Calculated properties

compound, space group, functional, average volume per atom [Å3/atom], experiment
ordered Cd0.25Zn0.75S, I-42m, HSE, 21.2, -
NaInS2, Pna21, r²SCAN, 26.9, NaInS2 (R-3m): volume 20.76 Å³/atom (diffraction)
ScNiZn, Pnma, r²SCAN, 15.3, -
Cs3As2Cl9, Pnma, r2SCAN+rVV10, 29.2, -